Computed values

| Crystal | Symmetry | System | Method | Remark | Result | measured |
|---|---|---|---|---|---|---|
| Cu2MgGeSe4 | I-4, No. 82 | - | SevenNet-l3i5 (machine-learned potential) | - | bulk modulus 58 GPa | - |
| CuPS3 | P42/mnm, No. 136 | 8 GPa | r2SCAN | - | unit-cell edge length a 4.848 Å; volumetric mass density 3.619 g/cm^3; mean nearest-neighbour distance 2.066 Å; minimum distance from Cu to its nearest neighbors 2.216 Å; maximum distance from Cu to its first-shell neighbors 2.216 Å; (V − V0)/V0 -16.97 % | CuPS3 (P42/mnm) at ambient pressure: a = 5.256, c = 15.066 Å (X-ray diffraction) |
| Sr2PtCu3 | R-3m, No. 166 | using the Sr2PtPd3 cell parameters | r2SCAN | - | phonon-limited basal-plane resistivity at 300 K 91.28 μΩ cm; ρph(300 K) along c 41.97 μΩ cm; λ 0.535; electron mean free path (EMFP) at 300 K 4.315 nm | - |
| RhPt | P4/mmm, No. 123 | - | WC | - | density of states within about 0.2 eV of the Fermi energy 1.780 states/eV per atom; mean Fermi velocity ⟨vF⟩ 3.887 10⁵ m/s | - |
| GaAl2PAs2 | P3m1, No. 156 | 1 GPa | DD-r²SCANH | - | calculated bandgap energy 2.05 eV | - |
| LaNiZnGa | R3m, No. 160 | - | PBEsol | - | lowest optical phonon frequency at Γ (imaginary shown as negative) 93.82 cm⁻¹; phonon-limited basal-plane resistivity at 300 K 60.59 μΩ cm; ρph(300 K) along c 161.8 μΩ cm; λ 1.271; electron mean free path (EMFP) at 300 K 2.433 nm | - |
| zinc-blende BeS | F-43m | +2% uniaxial strain along [001], other dimensions held | PBEsol | - | lowest optical phonon frequency at Γ (imaginary shown as negative) 561.3 cm⁻¹ | - |
| Y2SiSe | P4/mmm, No. 123 | using the Sc2SiSe cell parameters | PBEsol | - | ρ(300 K) 13.3 μΩ cm | - |
| MgHgS2 | I-42d | - | HISS+SOC | - | calculated bandgap energy 2.69 eV | - |
| MgCd2STe2 | P3m1, No. 156 | - | r2SCAN | - | direction-averaged hole mass mh (harmonic mean) 0.295 m_e; GH 15.26 GPa; Young's modulus E in the Hill approximation 40.97 GPa; elastic stiffness c11 67.45 GPa; elastic stiffness c12 32.15 GPa | - |
| RbAgCdTe2 | I-4m2, No. 119 | - | PET-MAD-S 1.6+D3(BJ) (machine-learned potential) | - | lowest optical phonon frequency at Γ (imaginary shown as negative) 37.55 cm⁻¹ | - |
| Sc6Ga2O | Fm-3m, No. 225 | - | PET-OMAD-S (machine-learned potential) | - | polycrystalline longitudinal elastic wave velocity vl 5.801 km s⁻¹; transverse sound velocity vt of the polycrystalline aggregate 3.344 km s⁻¹; Debye temperature derived from elastic moduli 421.5 K | - |
| Mg3Zn2Cu | Cmmm, No. 65 | - | r2SCAN | without LO-TO splitting | maximum zone-center phonon frequency (no LO-TO splitting) 275 cm⁻¹ | - |
| Nb2V3Fe | R-3m, No. 166 | -1.5% biaxial strain parallel to (0001) | SevenNet-l3i5 (machine-learned potential) | without LO-TO splitting | maximum zone-center phonon frequency (no LO-TO splitting) 364 cm⁻¹ | - |
| Ta2MoCr | Fm-3m | - | LDA | - | density of states within about 0.2 eV of the Fermi energy 0.842 states/eV per atom; mean Fermi velocity ⟨vF⟩ 5.598 10⁵ m/s | - |
| CaMg2Bi2 | P-3m1, No. 164 | - | M05 | - | calculated bandgap energy 1.26 eV | - |